{"compound": "ordered MoSe₀.₅Te₁.₅", "space_group": "P2₁/m, no. 11", "system": "two-dimensional structure, 2 ML", "method": "HSEsol", "ionization potential [eV]": 5.01}
{"compound": "Bi2Sb2S3Te3", "system": "sheet", "method": "DFT-PBE", "ionization potential [eV]": 5.50}
{"compound": "PbSe", "system": "two-dimensional structure", "method": "DFT-PBEsol", "ionization potential [eV]": 4.43}
{"compound": "AlAs", "system": "(10-10)-oriented film, around 14 angstroms thick, outermost arsenic swapped out for antimony", "method": "DFT-PBEsol", "ionization potential [eV]": 4.49}
{"compound": "MoSeTe", "space_group": "P-3m1, no. 164", "system": "two-dimensional structure, 2 ML", "method": "rev-vdW-DF2", "ionization potential [eV]": 4.42}
{"compound": "CdSe", "system": "(10-10)-oriented film, around 11 angstroms thick, outermost selenium swapped out for sulfur", "method": "DFT-HSE06", "ionization potential [eV]": 6.41}
{"compound": "orthorhombic GeSe", "system": "two-dimensional structure, 3 ML", "method": "DFT-r2SCAN", "ionization potential [eV]": 4.69, "experimental value": "GeSe (orthorhombic (GeS-type, Pnma)): ionisation energy 5.47 eV (photoemission)"}
{"compound": "Mg₂ZnO₃ (001) surface", "space_group": "Immm, no. 71", "system": "13.6 Å slab", "method": "DFT-HSE06", "ionization potential [eV]": 5.46}
{"compound": "r-BN", "space_group": "R3m", "system": "sheet, 1 layer", "method": "rVV10", "ionization potential [eV]": 5.85}
{"compound": "3C-AlN (110) surface", "system": "15.5 Å slab", "method": "HSE06@PBE", "ionization potential [eV]": 6.57, "experimental value": "AlN (P63mc): ionisation energy 9.5 eV (air-exposed epitaxial film, unchanged after sputter and anneal, synchrotron ARUPS)"}
{"compound": "α-SnO", "system": "two-dimensional structure, 2 ML", "method": "DFT (LDA)", "ionization potential [eV]": 4.77, "experimental value": "SnO (P4/nmm): ionisation energy 4.65 eV (film, p-type, measured in air, photoelectron spectroscopy in air)"}
{"compound": "GeSiCSn (11-20) surface", "space_group": "R3m, no. 160", "system": "3.7 Å slab", "method": "DFT-PBE", "ionization potential [eV]": 4.78}